First-principles data

Within DFT-LDA, Zr5C3Si2 (R-3m) (at 3 GPa) (remark: doubtful: the average over energy may be far from the value at the Fermi level itself, and can even change the other way) is found to have a density of states within about 0.2 eV of the Fermi energy of 0.281 states/eV per atom.
Within DFT (PBE), Y2AlInN4 (No. 160) is found to have a m_h* (harmonic average over directions) of 0.622 mₑ.
GeSi3 (No. 156) (biaxial ε_∥ = +2.4%, (0001) plane) was studied in Tersoff (force field) (remark: without LO-TO splitting), where its highest optical phonon frequency at Γ equals 499 cm-1. Measurements on Si0.75Ge0.25 (diamond-type random alloy, Fd-3m) find a highest zone-centre phonon of 502 cm⁻¹ (film, 300 K, Raman scattering).
Rb2KMnO3 (No. 12) was studied in PBE+U, where its net magnetic moment μ equals 0.00 Bohr magnetons per atom.
Within r²SCAN+rVV10, AgMgBO3 (No. 15) (with the lattice vectors of NaMgBO3) is found to have a m_h* (harmonic average over directions) of 1.312 mₑ.
Within SCAN, PbZrO3 (No. 99) is found to have a calculated min. direct gap of 2.935 eV.
Within DFT (PBE), Mg2SSe (No. 160) is found to have a mass density of 2.660 g cm⁻³, a ⟨d_NN⟩ of 2.498 Å, a unit cell dimension a of 4.128 Å, a c of 20.26 Å and a ⟨d_NN⟩ (Mg site, 4-fold coordination) of 2.530 Å.
Within DFT-LDA, K2NiAs2 (Cmcm) (+1.2% biaxial strain in the (100) plane) is found to have a d_max from K to its first coordination shell of 3.982 Å and an ε_zz (z normal to the (100) plane) of -0.742 %.